Simulation summary

formula  space group  experiment  method  volume per atom [Å³ per atom]
tetragonal CoFe5N2Pd2  I4/mmm, No. 139  -  r²SCAN  11.3
tetragonal BaNb5O8  P4/m, No. 83  -  r²SCAN  12.9
tetragonal N5Ti4  I4/m, No. 87  -  r²SCAN  10.2
monoclinic ferric oxide  Pc, No. 7  Fe2O3 (R-3c): volume = 10.09 Å³/atom (diffraction)  r²SCAN+U  11.0